DFT results

Within r2SCAN+D4, AuPTe [P2_12_12_1, #19] is found to have a density ρ of 7.87 g/cc and a decomposition energy (negative if stable) of 134 meV/atom. Within HSE06 hybrid DFT, PbF2 [P2_1/m, #11] is found to have a formation energy from the elements of -2.4 eV/atom. In experiments on PbF2 (phase not stated), the formation enthalpy is -158.5 kcal/mol (single crystal, 298 K). GdTaVO6 [P2_1, #4] was studied in r2SCAN meta-GGA, where its maximum on-site magnetic moment equals 6.86 Bohr magnetons, its magnetisation μ_0M equals 0.00 T and its energy of the lowest non-ferromagnetic order relative to the ferromagnetic state equals -3 meV per magnetic atom. Mn2Ni4GaSn [P4/mmm, #123] was studied in r2SCAN meta-GGA, where its net spin moment equals 1.2 Bohr magnetons per atom. Within r2SCAN+rVV10, RbCuSb2Te4 [R3m, #160] is found to have a net spin moment of 0.0 Bohr magnetons per atom. Within r2SCAN+U, CeCoPa2O8 [I4/mmm, #139] is found to have an atomic volume of 13 Å³/atom. Within HSEsol, MgPo [Fm-3m, #225] is found to have a net spin moment of 0.0 Bohr magnetons per atom. Within r2SCAN meta-GGA, Ga2ZrO4 [P2/m] is found to have a formation energy from the elements of -2.5 eV/atom. KCu2Mg2V3O12 [C2/c, #15] was studied in r2SCAN meta-GGA, where its atomic volume equals 12 Å³/atom. Measurements on it find a volume of 12.31 Å³/atom (diffraction). Within r2SCAN+rVV10, Sr(OH)2·2H2O [Aea2] is found to have an atomic volume of 9 Å³/atom. monoclinic Ba2TiO4 was studied in r2SCANh, where its formation energy from the elements equals -3.3 eV/atom. Experimentally, Ba2TiO4 (P21/c) has a formation enthalpy of -2243 kJ/mol (298 K). KNa2LiBe2F8 [P-3m1, #164] was studied in the Bethe-Salpeter equation (on r2SCAN's bands), where its BSE binding energy of the lowest singlet exciton equals 1.928 eV, its first bright exciton energy above S_1 equals 0.000 meV, its energy spacing from the lowest singlet exciton (S_1) to the first nondark one equals 0.000 meV, its total oscillator strength per unit volume of the lowest-energy bright exciton equals 2.20 per nm³, its f_osc (first bright exciton, optimal polarization) equals 3.3 per nm³ and its singlet–triplet energy gap ΔE_ST equals 245.8 meV. Within DFT (PBE), LiPd3 [Pm-3m] is found to have an atomic volume of 15 Å³/atom. CsCdAs [P6_3/mmc, #194] was studied in Slack's formula on r2SCAN+rVV10's elastic constants, where its κ_L (Slack, 300 K) equals 3.7 W/mK. KCu3S2 [C2/m, #12] was studied in DFT (PBE), where its density ρ equals 4.43 g/cc, its decomposition energy (negative if stable) equals 56 meV/atom and its cohesive energy (E_coh) equals 3.40 eV/atom. In the lab, KCu3S2 (C2/m) shows a density of 4.46 g/cm³ (CsAg3S2 type, X-ray density, X-ray diffraction). InGaTe5 [I-4, #82] was studied in HSE06 hybrid DFT, where its calculated min. direct gap equals 1.54 eV. Within r2SCAN meta-GGA, Be4GaNTe4 [I-4, #82] is found to have a formation energy from the elements of -0.5 eV/atom. Within r2SCAN+rVV10, Cs2AgCuF8 [Immm, #71] is found to have a net spin moment of 0.0 Bohr magnetons per atom. Within DFT (PBEsol), AgAsO3 [P-1, #2] is found to have a net spin moment of 0.0 Bohr magnetons per atom. Within r2SCAN+U, Fe2O(PO4) [C2/c, #15] is found to have a maximum altermagnetic splitting ΔE_max of 0.55 eV, an average altermagnetic spin splitting of 0.192 eV and an altermagnetic (AM) stabilisation energy ΔE = min(E_non-AM) − min(E_AM) of 25.7 meV per magnetic atom. La4Y2O9 [C2/m, #12] was studied in DFT (PBE), where its calculated E_gap equals 3.5 eV. Within DFT (PBE), TmPt3B [P4mm, #99] is found to have an atomic volume of 16 Å³/atom. Within r2SCAN+rVV10, monoclinic K3YF6 is found to have a density ρ of 2.94 g/cc, a decomposition energy (negative if stable) of 34 meV/atom and a cohesive energy (E_coh) of 4.85 eV/atom. Na2CuAlAs2 [P-4m2, #115] was studied in r2SCAN meta-GGA, where its net spin moment equals 0.0 Bohr magnetons per atom.